DFT results

| Compound | Symmetry | Case | experiment | Theory | Remark | Result |
|---|---|---|---|---|---|---|
| rock-salt barium sulfide | Fm-3m, No. 225 | using the BaSe cell parameters | unstrained BaS (Fm-3m): band gap 4.0 eV | HSE06@PBE | - | calculated bandgap energy 3.20 eV |
| HfZr3N4 | P4/mmm, No. 123 | - | - | SevenNet-l3i5 (machine-learned potential) | without LO-TO splitting | top zone-centre optical mode 500 cm⁻¹ |
| Pt10AuAlP2 | Pmmm, No. 47 | - | - | AM05 | doubtful: it includes the strain energy of another functional's geometry | E_f -0.37 eV per atom |
| LiLaSb2O7 | I-4m2, No. 119 | under biaxial strain of -4.5% in the (001) plane, other dimensions fixed | - | SCAN | doubtful | directional harmonic mean hole mass ⟨1/mh*⟩⁻¹ 4.335 m_0 |
| NaCl-type gallium arsenide | - | - | GaAs (F-43m): volume 22.59 Å³/atom (diffraction) | GFN1-xTB (tight binding) | - | cell volume per atom 19.6 Å^3/atom |
| Pt6Ge2Si | P-6, No. 174 | under biaxial strain of -2.4% in the (11-20) plane, other dimensions fixed | - | MACE-MPA-0 (machine-learned potential) | - | energy difference ΔE with respect to the unstrained lattice 24.27 meV per atom; direction-averaged in-plane stress σip (positive for tension) -11.42 GPa |
| tetragonal zirconia | - | at 2 GPa | - | PBE | - | relative change in volume ΔV/V0 -1.216 % |
| Ru4SiGe3 | R3 | - | - | SevenNet-l3i5 (machine-learned potential) | - | E_f -0.38 eV per atom |